L12 TaRh3(211) surface | DFT (r2SCAN) | work function 4.49 eV
Ho5Ni2Bi [I4/mcm] | DFT (r2SCAN) (remark: 4f levels left out) | calculated band gap 0.00 eV
antipovite (Cu5O2(PO4)2) | DFT (r2SCAN) | calculated least direct gap 1.18 eV
Cs3Mn3V4O16 [P-1] | r2SCAN+U | bipolar splitting 0.00 eV
ZrP2O6F2 [P-3m1] | HSE06+D3 | energy of formation -2.88 eV per atom
IrVO5 [Pnma] | r2SCAN+U | net moment 0.00 μB per atom
HoNiAl2 [Cmcm] | DFT (r2SCAN) | energy of formation -0.69 eV per atom
ilmenite-type ZnMnO3 | r2SCAN+U | net moment 0.60 μB per atom
Cd4MnTe5 [I-4m2] | hybrid DFT (HSE06) | calculated band gap 1.90 eV [experiment: Cd0.8Mn0.2Te (alloy, F-43m): band gap 1.9 eV (0 K, band-edge photoluminescence)]
orthorhombic CrVO4 | the RPA on the spins' coupling (on r2SCAN+U's orbitals) | lead of parallel spins by the RPA -10 meV per magnetic atom
layered antiperovskite Li7O2Br3 [I4/mmm] | hybrid DFT (HSE06) | calculated least direct gap 6.22 eV
V2O3 [C2/c], start: r²SCAN+U | spin-polarised G0W0 from r2SCAN+U | margin from the conduction edge up to the lowest empty d level by G0W0 from r2SCAN+U 0.00 eV
Bi2Ge2Se5 [P-3m1] | vdW-DF-cx | net moment 0.00 μB per atom
RbTmW2O8 [P-3m1] | hybrid DFT (HSE06) | volume 20.2 Å³ per atom
Zn3Te2S(33-1) surface [Cc] | r2SCAN+rVV10 | surface energy 0.49 J/m²
InGaAlSb3 [Imm2] | r2SCAN+rVV10 | net moment 0.00 μB per atom